| Compound | System | experimental value | Theory | V/N [Å3/atom] |
|---|---|---|---|---|
| L12 Co3Ti | +1.5% (110) biaxial strain | unstrained Co3Ti (Pm-3m): volume = 11.38 Å³/atom (diffraction) | MEAM (force field) | 11.9 |